crystal, symmetry, system, theory, calculated lowest direct band-gap energy E_dir [eV], lab value
(11-20)-oriented hexagonal AsAuCa surface, "P6_3mc, #186", 6.6 Å film, HSE06, 2.056, -
hexagonal CaHPZn, "P6_3mc, #186", -, HSE06, 2.812, -
Pb2HgS2I2, C2/m, "(010) surface, 4.4 Å film", HISS, 3.549, -
(11-20)-oriented trigonal ordered Rb0.5Na0.5PbAs surface, "P3m1, #156", 8.5 Å film, HISS, 0.805, -
CuIn2Se3Cl, Cm, -, LDA, 0.265, -
(110)-oriented orthorhombic AlCsSe2 surface, "Ama2, #40", 11.0 Å film, r2SCAN+D4, 2.804, -
YNbO4, P2/c, "(010) surface, 5.4 Å film", r2SCAN, 4.465, "bulk YNbO4 (monoclinic fergusonite, C2/c): band gap 4.55 eV (powder, UV-vis diffuse reflectance)"
rhombohedral BiScTe3, "R3m, #160", "2D form, 2 layers", HSE06+D3, 0.386, -
(100)-oriented monoclinic Br5Fr2Na3 surface, "C2/m, #12", 13.2 Å film, HSE06, 4.672, -
(010)-oriented orthorhombic CuLaO3 surface, "Pbcm, #57", 19.0 Å film, HSE06, 2.289, -
AuHS, Aem2, "sheet, 2 layers", rVV10, 1.768, -
K4ZnSb2, R-3m, -, HSE12, 1.683, -